DFT results

Formula & Space group & Case & Method & Remark & Result & experimental value \\
\hline
monoclinic gallium aluminum nitride Ga$_{2}$Al$_{3}$N$_{5}$ & No. 12 & $\mathrm{C_{N}}$ defect (site 2 of 3), on 1 of 20 sublattice sites & HSE06 hybrid DFT & - & theoretical maximum bandgap in the neighbourhood of the Fermi energy 2.918 eV; theoretical gap between the highest occupied and lowest unoccupied levels 0.000 eV; net spin magnetization integrated over the cell 1 μB; largest single-site spin moment (m$_{max}$) 0.298 μB & Ga2Al3N5 (alloy, P63mc): band gap = 5.0 eV (film, 10 K, band-edge photoluminescence peak) \\
TiNbMo4Ru2 & R-3m & (11-20) surface, 6.6 Å film & HISS & - & theoretical E$_{gap}$ 0.00 eV & - \\
tetragonal Ag$_{4}$TeO$_{5}$ & No. 87 & (001) slab, 7.8 Å thick & r2SCAN+SOC & doubtful: it includes the strain energy of another functional's geometry & surface formation energy 0.71 J/m^2 & - \\
orthorhombic W-Mo-Co compound W$_{2}$MoCo$_{3}$ & No. 25 & (110) slab, 8.5 Å thick & r2SCAN meta-GGA & - & work function Φ 4.93 eV & - \\
trigonal GeBi$_{4}$STe$_{6}$ & No. 164 & $\mathrm{Br_{Te}}$ defect (site 3 of 3), on 1 of 18 sublattice sites & DFT-LDA & - & ΔE$_{sub}$ -0.46 eV & - \\
Ta$_{2}$Te$_{2}$Se & - & $\mathrm{V_{Te}}^{0}$ defect (site 1 of 2) in a sheet, 30-atom cell, μ$_{i}$ = μ$_{i}$(pure element) & MACE-MPA-0 (machine-learned potential) & - & defect formation energy 2.60 eV & - \\
orthorhombic Cu$_{2}$GeSe$_{3}$ & No. 44 & $\mathrm{Te_{Se}}$ defect (next to 2 Cu and 2 Ge), on 1 of 15 sublattice sites & HISS & - & average DOS within approximately ±0.4 eV of the Fermi level 0.021 states/eV per atom & - \\
trigonal hafnium titanium arsenide Hf$_{3}$TiAs$_{4}$ & No. 156 & (11-20) slab, 3.7 Å thick & SOGGA & doubtful: it includes the strain energy of another functional's geometry & surface formation energy 1.32 J/m^2 & - \\
rhombohedral In$_{5}$N$_{4}$P & No. 160 & (11-20) slab, 7.2 Å thick & DFT-LDA & - & electron affinity 4.78 eV & - \\
monoclinic PdSeO$_{3}$ & No. 12 & - & HISS & doubtful: differences from other cells or methods may come from unequal k-meshes, smearings or other settings & hole effective mass (harmonic mean over directions) 2.348 m_0 & - \\
tetragonal Ru-Pt-Cu-Al compound Ru$_{2}$PtCuAl$_{2}$ & No. 123 & (110) slab, 4.3 Å thick & PBEsol+DMFT & - & theoretical E$_{gap}$ 0.00 eV & - \\
monoclinic Co-Pt-Ni compound CoPt$_{2}$Ni & No. 8 & $\mathrm{Cu_{Ni}}$ defect (site 3 of 3), on 1 of 12 sublattice sites & BEEF-vdW & doubtful: it includes the strain energy of another functional's geometry & ΔE$_{sub}$ -0.05 eV & - \\
monoclinic tungsten rhenium sulfide WReS$_{4}$ & No. 8 & two-dimensional crystal, 1-layer slab & rev-vdW-DF2 & - & average DOS within approximately ±0.2 eV of the Fermi level 0.499 states/eV per atom & - \\
Cu2SnS3 & Fdd2 & - & PET-OMat-S (machine-learned potential) & - & atomic volume 20.4 Å³ per atom & Cu2SnS3 (Cc): volume = 20.11 Å³/atom (diffraction) \\
WTiMo₂Se₈ & Imm2 & neutral Se vacancy (VSe) (site 4 of 4), simulation box of 24 atoms & r2SCAN+rVV10 & - & mean outward NN displacement Δr around the defect 0.218 Å; largest atomic shift in the host crystal 0.542 Å & - \\
tetragonal V-Rh-Al compound V$_{2}$Rh$_{9}$Al & No. 123 & $\mathrm{Rh_{V}}^{0}$ defect, 48-site supercell & r2SCAN meta-GGA & - & mean outward NN displacement Δr around the defect 0.016 Å; largest atomic shift in the host crystal 0.024 Å & - \\
orthorhombic Pb$_{3}$Sn$_{2}$SeTe$_{4}$ & No. 44 & (100) slab, 8.9 Å thick & HSE06 hybrid DFT & - & electron affinity 3.73 eV & - \\
NdCo₂As₂ (101) & I4/mmm & d_slab = 7.4 Å & PET-OMat-S (machine-learned potential) & - & surface formation energy 0.95 J/m^2 & - \\
monoclinic Ba$_{4}$TeI$_{4}$ & No. 12 & (010) slab, 7.3 Å thick & WC & - & work function Φ 1.51 eV & - \\
beta-cristobalite-type GeO2 & I-42d & (110) surface, 5.4 Å film & SCAN & - & electron affinity 5.48 eV & - \\
HfSeHBr & R3m & - & r2SCAN+D3(BJ) & - & effective mass of electrons 0.65 m_0 & - \\
tetragonal platinum tin antimonide Pt$_{7}$SnSb$_{2}$ & No. 139 & (100) slab, 4.0 Å thick & HSE06 hybrid DFT & doubtful: it includes the strain energy of another functional's geometry & surface formation energy 1.35 J/m^2 & - \\
tetragonal Rb$_{4}$OBr$_{2}$ & No. 139 & (001) slab, 8.5 Å thick & GGA-PBEsol & - & ionization potential (IP) 2.48 eV & - \\
tetragonal magnesium cerium silicide MgCe$_{2}$Si$_{2}$ & No. 127 & - & r2SCAN meta-GGA & - & average DOS within approximately ±0.4 eV of the Fermi level 1.378 states/eV per atom; largest single-site spin moment (m$_{max}$) 0.820 μB & ordered moment = 1.4 μB (for Ce, at 2 K, by neutron diffraction, on a single crystal) \\
Ni8Al & I4/mmm & neutral Ni vacancy (next to 1 Al and 11 Ni), 27-atom cell, Ni-rich & GGA-PBEsol & - & defect formation energy 1.85 eV & - \\
δ′-Ti$_{2}$N & - & (101) slab, 3.7 Å thick & DFT-LDA & - & theoretical E$_{gap}$ 0.00 eV & - \\
hexagonal potassium vanadium selenide KVSe$_{2}$ & No. 194 & (11-20) slab, 6.9 Å thick & GGA-PBEsol & doubtful: the cells may differ in a second way, such as a distortion that only some of them made, so their differences needn't come from the stated change & ionization potential (IP) 3.12 eV & - \\
PbCd3S4 & Cm & - & N12 & - & Debye temperature derived from elastic moduli 163.6 K & - \\
tetragonal Sc-Rh-Pd compound Sc$_{4}$RhPd$_{3}$ & No. 123 & $\mathrm{In_{Pd}}$ defect (next to 6 Pd and 8 Sc), on 1 of 12 sublattice sites & r2SCAN meta-GGA & - & average DOS within approximately ±0.4 eV of the Fermi level 0.629 states/eV per atom & - \\
tetragonal rubidium nickel chloride Rb$_{2}$NiCl$_{5}$ & No. 107 & (100) slab, 17.6 Å thick & vdW-DF2 & - & electron affinity 6.14 eV & - \\
VCo3 & Pm-3m & - & MVS & - & average DOS within approximately ±0.4 eV of the Fermi level 1.067 states/eV per atom & - \\
orthorhombic Sr-Au-Ag compound SrAuAg & No. 62 & - & optB88-vdW & doubtful: it includes the strain energy of another functional's geometry & formation energy from the elements -0.63 eV/atom & - \\